MoCrP4 in No. 8 by HSEsol -> mean atomic volume 13.0 Å³/atom
ordered Sn0.4Si0.2Ge0.4 in No. 12 by PET-OMAD-S (machine-learned potential) -> mean atomic volume 21.6 Å³/atom
Ti3SiO8 in No. 156 by r2SCAN meta-GGA -> mean atomic volume 22.3 Å³/atom
AgCuAl in No. 11 by MACE-MPA-0 (machine-learned potential) -> mean atomic volume 14.8 Å³/atom
PdAu3Cu2Sn8 in Pm by DFT (PBEsol) -> mean atomic volume 21.8 Å³/atom
CoAg2Cu3 in No. 164 by PET-OMat-S (machine-learned potential) -> mean atomic volume 13.8 Å³/atom
CaAgAl3 in No. 107 by PET-MAD-S 1.6 (machine-learned potential) -> mean atomic volume 20.5 Å³/atom
Ta4Nb5W in No. 38 by DFT (PBEsol) -> mean atomic volume 17.3 Å³/atom
ordered Cu2CdSiTe2.5S1.5 in No. 1 by SevenNet-l3i5+D3(BJ) (machine-learned potential) -> mean atomic volume 23.9 Å³/atom
ScPt5 in P6/mmm by MACE-MPA-0 (machine-learned potential) -> mean atomic volume 17.9 Å³/atom
Cd4Au4In3Sn in No. 215 by r2SCAN meta-GGA -> mean atomic volume 23.3 Å³/atom
Hf2Rh2Au in No. 127 by r2SCAN meta-GGA -> mean atomic volume 17.6 Å³/atom
Lu2V3O8 in C2/m by r2SCAN meta-GGA -> mean atomic volume 11.6 Å³/atom
MgSc2Pd3 in P4/mmm by DFT (PBEsol) -> mean atomic volume 16.8 Å³/atom
LiSrP in No. 194 by PET-MAD-S 1.6 (machine-learned potential) -> mean atomic volume 22.2 Å³/atom
ordered PtSe1.5S0.5 in No. 12 by r2SCAN+D3(BJ) -> mean atomic volume 20.5 Å³/atom
yttrium selenide fluoride in No. 194 by r2SCAN+D3(BJ) -> mean atomic volume 21.2 Å³/atom [measured: YSeF (Pnma): volume 21.28 Å³/atom (diffraction)]
FeCo3Pt4Ni6 in Pm by DFT (PBEsol) -> mean atomic volume 12.1 Å³/atom
Y4BiTe3 in Cmmm by SevenNet-0 (machine-learned potential) -> mean atomic volume 29.9 Å³/atom
In2Ga2TeSe2S in Pm by PET-OMAD-S+D3(BJ) (machine-learned potential) -> mean atomic volume 25.8 Å³/atom
RbKCa2Sb2 in P4mm by DFT (PBEsol) -> mean atomic volume 38.7 Å³/atom
Mg3Ag3Zn2 in Immm by DFT (PBEsol) -> mean atomic volume 16.8 Å³/atom
Ba4Sr3Ca2 in No. 12 by r2SCAN+SOC -> mean atomic volume 56.3 Å³/atom
Pt3Cu7 in No. 12 by MEAM (force field) -> mean atomic volume 12.9 Å³/atom
ordered Hg0.75Zn0.25Te in No. 7 by PET-MAD-S 1.6+D3(BJ) (machine-learned potential) -> mean atomic volume 33.0 Å³/atom
Pt2Ag5 in C2/m by MACE-MPA-0 (machine-learned potential) -> mean atomic volume 17.1 Å³/atom
Ti2Co2In in No. 127 by DFT (PBEsol) -> mean atomic volume 14.2 Å³/atom
CaPt3Ga2 in No. 191 by r2SCAN meta-GGA -> mean atomic volume 17.8 Å³/atom
Nb in Fd-3m by MACE-MPA-0 (machine-learned potential) -> mean atomic volume 19.0 Å³/atom [measured: Nb (Im-3m): volume 18.07 Å³/atom (diffraction)]
ordered Mg0.5Cd0.5S0.5Se0.5 in No. 26 by r2SCAN meta-GGA -> mean atomic volume 25.7 Å³/atom
Ca3Y in No. 129 by r2SCAN meta-GGA -> mean atomic volume 40.3 Å³/atom
WV2O6 in P42/mnm by PET-OMat-S (machine-learned potential) -> mean atomic volume 11.2 Å³/atom [measured: volume 10.54 Å³/atom (diffraction)]